tetradymite-type Bi2Se2Te, +1.2% [0001] uniaxial strain / HSE06+D3 / atomic volume: 31.2 Å3/atom [experimental value: unstrained Bi2Se2Te (R-3m): volume 29.43 Å³/atom (diffraction)]
Hg3S2Se (space group P-4m2, tetragonal) / DFT (r2SCAN) / atomic volume: 27.3 Å3/atom
CaPdPb4 (space group Cmcm, orthorhombic) / DFT-PBEsol / atomic volume: 26.9 Å3/atom
Cu3Pd3C2 (space group R32) / PET-OMat-S (machine-learned potential) / atomic volume: 12.6 Å3/atom
Li5CuO2Te (space group P4/mmm) / DFT (r2SCAN) / atomic volume: 14.5 Å3/atom
FeCo3Pt (space group P21/m, monoclinic) / EAM (force field) / atomic volume: 11.7 Å3/atom
Ag2CuPO4 (space group P1, triclinic), +1.6% [001] uniaxial strain / DFT (r2SCAN) / atomic volume: 12.8 Å3/atom
Li5HF4 (space group R-3m, rhombohedral), biaxially strained by +1.5% in the (0001) plane / DFT (r2SCAN) / atomic volume: 8.1 Å3/atom
MoMn3Pd12 (space group P4/mmm, tetragonal) / SevenNet-0 (machine-learned potential) / atomic volume: 15.3 Å3/atom
HfNi6Ge6 (space group P6/mmm), +1.5% biaxial strain in the (0001) plane / DFT-PBEsol / atomic volume: 13.4 Å3/atom
BiNbO4 (space group Cmc21), -1% uniaxial strain along [010] / PET-OMat-S (machine-learned potential) / atomic volume: 14.6 Å3/atom [experimental value: unstrained BiNbO4 (P-1): volume 13.55 Å³/atom (diffraction)]
CaCd3Se2Te2 (space group P3m1) / DFT (r2SCAN) / atomic volume: 33.9 Å3/atom
Co3Si2 (space group R-3m) / MACE-MPA-0 (machine-learned potential) / atomic volume: 12.0 Å3/atom
CsAl5S8 (space group C2/m, monoclinic) / MACE-MPA-0 (machine-learned potential) / atomic volume: 19.9 Å3/atom
Mn2Co3Pt4Ni3 (space group P2/m, monoclinic), biaxially strained by +4.5% in the (001) plane / MACE-MPA-0 (machine-learned potential) / atomic volume: 13.4 Å3/atom
BaSrHfS4 (space group Cmmm, orthorhombic), biaxially strained by +0.5% in the (001) plane / DFT (r2SCAN) / atomic volume: 26.9 Å3/atom
Pb2SnSiSb4 (space group I-4, tetragonal), under 4.5 GPa pressure / hybrid DFT (HSE06) / atomic volume: 25.9 Å3/atom
Ge2N2O (space group Cmc21), +0.75% uniaxial strain along [100] / hybrid DFT (HSE06) / atomic volume: 13.9 Å3/atom [experimental value: unstrained Ge2N2O (Cmc21): volume 13.68 Å³/atom (diffraction)]
Cu / DFT-PBEsol / atomic volume: 11.4 Å3/atom [experimental value: volume 11.81 Å³/atom (diffraction)]
Ti2Pd2GeSi (space group Pmc21, orthorhombic) / hybrid DFT (HSE06) / atomic volume: 15.0 Å3/atom
Ta2W4Mo (space group R-3m, rhombohedral), -1.2% [0001] uniaxial strain / DFT (r2SCAN) / atomic volume: 16.4 Å3/atom
L10 VRh, under 12 GPa pressure / PET-OMAD-S (machine-learned potential) / atomic volume: 12.6 Å3/atom [experimental value: VRh (P4/mmm) at ambient pressure: volume 13.58 Å³/atom (diffraction)]
MgLa2 (space group I4/mmm, tetragonal), under 6 GPa pressure / PET-MAD-S 1.6 (machine-learned potential) (remark: doubtful: it relaxed to a cell whose proportions differ from the given one's by over 8%) / atomic volume: 27.5 Å3/atom
W3Se2Te4 (space group P3m1, trigonal), -0.8% [1-100] uniaxial strain / r2SCAN+rVV10 / atomic volume: 24.6 Å3/atom